## Ce3Ga3Ge2O10S3 (P-62c)
revPBE results
volume: 16.5 Å^3/atom

## BaCuSeF (P4/nmm)
rVV10 results
formation energy: -2.10 eV atom⁻¹

## MoBr3 (molybdenum tribromide) (Pmmn)
rVV10 results
spin moment of molybdenum: 1.63 μB

## vacancy-ordered double perovskite Rb2TeBr6 (Fm-3m)
DFT-r2SCAN results
volume: 35.7 Å^3/atom

## Cs3As (P63cm)
RPBE results
volume: 56.0 Å^3/atom
experiment: volume 46.77 Å³/atom (293 K, diffraction)

## Nd2Ti2O7 (P21)
r²SCAN+D4 results
volume: 12.3 Å^3/atom
experiment: volume 12.26 Å³/atom (293 K, diffraction)

## double perovskite cesium sodium iron chloride (Fm-3m)
LAK results
theoretical band gap: 1.91 eV
experiment: band gap 2.48 eV (cubic ordered double perovskite, single crystal, 90 K, optical absorption)

## NaBO2 (sodium metaborate) (R-3c)
DFT-PBE results
a: 11.988 Å
lattice parameter c: 6.602 Å
experiment: a = 11.925, c = 6.439 Å (X-ray diffraction)